Calculated properties

| formula | space group | system | functional | remark | result | measured |
|---|---|---|---|---|---|---|
| BaSr4O5 | #12 | - | r2SCAN meta-GGA | - | ε∞ (isotropic average) 3.610; isotropically averaged refractive index n(λ → ∞) 1.900 | - |
| SrCu2O3 | #59 | - | HSE06 hybrid DFT | - | calculated band gap Eg 0.00 eV | - |
| Hf3NbCN3 | #123 | - | MACE-MPA-0 (machine-learned potential) | - | lowest optical-branch frequency at the BZ center (negative for an imaginary mode) 83.52 cm^-1 | - |
| Ti5VC3N3 | P3m1 | - | r2SCAN meta-GGA | - | formation energy -1.43 eV/atom | - |
| GaAl2PAs2 | I-4m2 | -2% uniaxial strain along [001] | r2SCAN meta-GGA | without LO-TO splitting | highest-frequency Γ mode without LO–TO splitting 422 cm^-1 | - |
| rock-salt cadmium(II) sulfide | - | uniaxial strain ∥ [111]: +0.5% | PBEsol+D3(BJ) | - | strain energy per atom 0.115 meV atom⁻¹; uniaxial tensile stress (negative in compression) 0.462 GPa | - |
| hexagonal zinc telluride | #186 | under +2.25% shear between [0001] and [1-100] | HSE06 hybrid DFT | - | calculated lowest direct bandgap 2.245 eV | ZnTe (P63mc): band gap 2.3 eV (nanostructure, micro-photoluminescence of single nanowires at room temperature) |
| Ga2Al2N3P | #25 | - | MN12-SX | - | calculated band gap Eg 0.81 eV | - |
| aluminium monotelluride | #42 | - | rev-vdW-DF2 | - | mean atomic volume 31.8 Å³/atom | - |
| Mo4W5 | #164 | under +3% shear between [1-100] and [0001] | CHGNet 0.3.0 (machine-learned potential) | without LO-TO splitting | highest-frequency Γ mode without LO–TO splitting 159 cm^-1 | - |
| α-elemental boron | #166 | biaxially strained by -2.4% in the (0001) plane | r2SCAN meta-GGA | - | strain perpendicular to the (0001) plane 0.323 % | - |
| WTe2 | R3m | - | HSE06 hybrid DFT | - | calculated band gap Eg 1.25 eV | WTe2 (Pmn21): band gap 0.07 eV (nanostructure, 1 layer, micro-focus laser ARPES at 30-40 K) |
| GaAl2BN4 | #121 | biaxially strained by -1% in the (001) plane | HSE06 hybrid DFT | - | calculated lowest direct bandgap 4.436 eV | - |
| La3AlO | #221 | - | PET-OMAD-S (machine-learned potential) | - | vL (polycrystal) 3.948 km s⁻¹; transverse acoustic velocity vT in polycrystalline form 1.991 km s⁻¹; Debye temperature ΘD from the average sound velocity 227.0 K | - |
| NiAu2Zn | #123 | - | PET-OMAD-S (machine-learned potential) | - | mean atomic volume 14.3 Å³/atom | - |
| K2NaInI4 | #10 | - | r2SCAN+SOC | doubtful: it includes the strain energy of another functional's geometry | formation energy -1.44 eV/atom | - |
| SnGeSeTe | #26 | - | optB86b-vdW | - | mean atomic volume 27.7 Å³/atom | - |
| HfTa3P4 | Pm-3m | - | HSE06 hybrid DFT | - | formation energy -0.70 eV/atom | - |
| MgPd2Cu | #123 | - | HSE06 hybrid DFT | doubtful: it includes the strain energy of another functional's geometry | formation energy -0.62 eV/atom | - |
| Ba5Sb2OSe | #123 | - | TASK | - | mh* (harmonic average over directions) 0.371 m_e | - |
| TaMoPt2 | #65 | - | PBEsol+DMFT | - | maximum long-time d-shell magnetic moment in the paramagnetic phase 0.161 Bohr magnetons; max. d-shell μ_inst 1.761 Bohr magnetons; mass enhancement m*/m 1.081 | - |
| Zr2MoPd | #225 | - | DFT-LDA | - | Hill-averaged Poisson ratio 0.328; vL (polycrystal) 5.397 km s⁻¹; transverse acoustic velocity vT in polycrystalline form 2.729 km s⁻¹; Debye temperature ΘD from the average sound velocity 351.1 K | - |
| PtPdAgIn | #47 | - | DFT (PBEsol) | - | lowest optical-branch frequency at the BZ center (negative for an imaginary mode) 96.81 cm^-1; electron-phonon coupling parameter 0.127; electron mean free path at 300 K 28.62 nm | - |
| Rb2Cs2Zn4AsP3 | Cm | - | HSE06 hybrid DFT | - | highest Gamma-point phonon wavenumber of the calculated cell 327.9 cm^-1; ΔE_mix vs. P-3m1 RbCsZn2P2 and P-3m1 RbCsZn2As2 2.705 meV atom⁻¹ | - |
| CaZn3SeTe3 | #160 | biaxially strained by -0.8% in the (0001) plane | r2SCAN meta-GGA | - | mean atomic volume 30.0 Å³/atom | - |
| Mg3CdSe2Te2 | #160 | - | r2SCAN meta-GGA | doubtful: two programs disagree under PBEsol | length of lattice vector c 43.26 Å | - |
| Na2LaO6I | R-3 | - | HSE06 hybrid DFT | - | calculated band gap Eg 4.40 eV | - |
| TiCu3 | #221 | - | HSE06 hybrid DFT | doubtful | mean atomic volume 13.6 Å³/atom | - |
| Ni2CuIn | #47 | - | SevenNet-0 (machine-learned potential) | without LO-TO splitting | highest-frequency Γ mode without LO–TO splitting 228 cm^-1 | - |
| Pb2Sn2Se2TeS | Cm | -1.6% uniaxial strain along [010] | HSE06 hybrid DFT | doubtful: the cells may differ in a second way, such as a distortion that only some of them made, so their differences needn't come from the stated change | average transverse strain 0.386 % | - |
| CV2 | #164 | uniaxial strain ∥ [11-20]: +1.2% | DFT (PBEsol) | - | mean atomic volume 10.5 Å³/atom | unstrained CV2 (Pbcn): volume 10.99 Å³/atom (diffraction) |
| tetraarsenic triselenide | #166 | - | vdW-DF-cx | - | second-order elastic constant C44 41.69 GPa; Hill-averaged Poisson ratio 0.255 | - |